First-principles data

Compound	Space group	Case	observed	Theory	Remark	Result
Zr-Co compound Zr2Co	I4/mcm	-	volume 18.62 Å³/atom (diffraction)	MACE-MPA-0 (machine-learned potential)	-	volume 18 Å³/atom
YRhAl5	P4/mmm	-	-	HISS	-	C33 218.7 GPa; C44 78.72 GPa; ν_VRH 0.209
TlCdSb (thallium cadmium antimonide)	-	(010)-oriented film, about 10 Å thick, with Na for the outermost Tl	-	HISS+SOC	-	theoretical minimum direct band gap 1.175 eV
PbTe3 (lead telluride)	P4/nmm	(100)-oriented surface, 6.7 Å film	-	HSE12	doubtful	DOS near E_F (about ±0.2 eV) 0.215 states/eV per atom
CaBi2F8 (calcium bismuth fluoride)	-	(100)-oriented film, about 8 Å thick (on the ordered crystal's own axes)	-	hybrid DFT (HSE06)	-	theoretical minimum direct band gap 5.687 eV
TlGaSe2	I4/mcm	-	-	GLLB-SC	-	theoretical minimum direct band gap 1.423 eV
Hg8SeS3Te4	C2	-	-	optPBE-vdW	-	mixing energy relative to Hg2SeTe and Hg2STe in the I-42d structure 0.883 meV atom⁻¹
Ru-Ga-Al compound Ru3GaAl2	Cmmm	-	-	hybrid DFT (HSE06)	-	theoretical band gap E_g 0.0 eV
ordered Ga0.5Al0.5P0.25Sb0.25As0.5	Pm	-	-	WC	doubtful	harmonic mean of the directional hole effective masses 0.328 mₑ
Co-Ir-Cu-Al compound CoIr2Cu3Al3	Fmm2	-	-	MS1	doubtful: it includes the strain energy of another functional's geometry	mixing energy relative to CoCuAl and IrCuAl in the I4mm structure -7.303 meV atom⁻¹
FeGa	R-3m	Pb substituting for Ga (site 1 of 3), 1 in 13	-	HISS	-	DOS near E_F (about ±0.4 eV) 0.214 states/eV per atom; DOS spin polarization near E_F -6.54 %; cell spin magnetic moment 31.65 Bohr magnetons; maximum local spin moment 2.869 Bohr magnetons
Ca-Ni-Zn compound Ca2NiZn7	C222	-	-	r2SCAN+rVV10	doubtful	DOS near E_F (about ±0.4 eV) 0.422 states/eV per atom